1. β-anhydrous magnesium chloride, (0001) in-plane biaxial strain of +1%: HSE06@PBE calculated E$_{g}$ 6.79 eV; vs lab value: unstrained MgCl2 (R-3m): band gap = 9.2 eV
2. InGaAl2Se6 in Cm: PBE+D3 calculated E$_{g}$ 0.55 eV
3. W$_{4}$S$_{5}$Se$_{3}$ in Pm, #6: GFN1-xTB (tight binding) calculated E$_{g}$ 1.45 eV
4. SrAlSiH in P3m1: WC calculated E$_{g}$ 0.57 eV; vs lab value: optical gap = 0.63 eV (at an unstated temperature, by optical absorption)
5. InAlP$_{2}$ in P3m1, #156, P3m1 chemical order, 33% hetero-pairs: HSE06 hybrid DFT calculated E$_{g}$ 1.96 eV; vs lab value: Al0.5In0.5P (alloy, F-43m): smallest direct gap = 2.69 eV (film, 5 K)
6. GaAlN$_{2}$ in P3m1, #156, (0001) in-plane biaxial strain of +2%: DFT (PBE) calculated E$_{g}$ 2.42 eV
7. wurtzite aluminium nitride in P6$_{3}$mc, #186: GW (G0W0 from PBE) calculated E$_{g}$ 6.11 eV; vs lab value: band gap = 6.2 eV (wurtzite, 298 K)
8. Pb$_{2}$NiWO$_{6}$ (lead nickel tungstate) in Fm-3m, #225, +2% strain applied along the [001] axis: DFT (PBEsol) calculated E$_{g}$ 0.71 eV